Computed values

B2 YZn; r2SCAN meta-GGA; density of states within about 0.2 eV of the Fermi level 0.917 states/eV per atom; mean Fermi velocity 3.713 10⁵ m/s
HfVNb2N4 in P-6m2; DFT (PBEsol); lowest optical phonon at the zone centre (negative if imaginary) 110.6 cm⁻¹; resistivity from phonons at 300 K (in the basal plane) 21.05 μΩ cm; resistivity from phonons at 300 K (along c) 182.8 μΩ cm; electron-phonon coupling constant λ 0.213; electrons' mean free path at 300 K 8.398 nm
AlBNP in No. 156, -1.5% [11̄00] uniaxial strain; PET-MAD-S 1.6+D3(BJ) (machine-learned potential); energy relative to the unstrained cell 2.821 meV/atom; uniaxial stress, positive in tension -5.286 GPa
zircon-type lutetium orthoarsenate; DFT (PBEsol); shear modulus (Hill average) 64.15 GPa; Young's modulus (Hill average) 167.9 GPa; elastic constant C11 257.9 GPa; elastic constant C12 46.61 GPa; elastic constant C13 99.71 GPa
BAl2As3 in P3m1; DFT (PBEsol); density 4.042 g/cm³; mean distance to the nearest neighbour 2.267 Å; lattice constant a 3.801 Å; lattice constant c 9.504 Å; mean distance from the B site to its 4 nearest neighbours 2.233 Å
BeHgS2 in P-4m2; DFT (PBE); hole mass (harmonic mean over directions) 0.316 m_e
MgZn3O4 in Pm-3m; PET-MAD-S 1.6+D3(BJ) (machine-learned potential); volume 10 Å³ per atom
chalcopyrite CuTlS₂; r2SCAN meta-GGA; formation energy -0.3 eV per atom; vs measured: formation enthalpy -93.59 kJ/mol, or -0.2425 eV/atom (298 K, EMF with Cu4RbCl3I2 solid electrolyte)
fluorite calcium difluoride, at a pressure of 2 GPa; DFT (PBEsol); lattice constant a 5.386 Å; density 3.320 g/cm³; mean distance to the nearest neighbour 2.332 Å; shortest distance from Ca to its first shell of neighbours 2.332 Å; longest distance from Ca to its first shell of neighbours 2.332 Å; change in volume -2.169 %; vs measured: CaF2 (CaF2 type, Fm-3m) at ambient pressure: density 3.18 g/cm³; CaF2 (Fm-3m) at ambient pressure: a = 5.45 Å
InBP₂ in No. 160; PET-OMAD-S (machine-learned potential); volume 18 Å³ per atom
2H-SnS2 in P-3m1, -2% biaxial strain in the (0001) plane; r2SCAN+D3(BJ); hole mass (harmonic mean over directions) 0.556 m_e; energy relative to the unstrained cell 10.13 meV/atom; mean in-plane stress, positive in tension -3.614 GPa
strontium nitride chloride in No. 166; PET-OMAD-S (machine-learned potential); volume 22 Å³ per atom; vs measured: volume 22.81 Å³/atom (diffraction)